Simulation summary

[EAM (force field)] AlCuTi2 in Pmmm, no. 47 (remark: doubtful: it relaxed to a cell whose proportions differ from the given one's by over 8%): V/N = 16.1 A^3/atom
[DFT (PBE)] BeGePAs in R3m, no. 160: V/N = 19.0 A^3/atom
[PET-OMAD-S (machine-learned potential)] α-quartz silicon dioxide: V/N = 12.9 A^3/atom [experiment: volume 13.03 Å³/atom (diffraction)]
[MACE-MPA-0+D3(BJ) (machine-learned potential)] Cd2P2O7 (cadmium pyrophosphate) in C2/m, no. 12: V/N = 12.7 A^3/atom [experiment: Cd2P2O7 (P-1): volume 12.12 Å³/atom (292 K, diffraction)]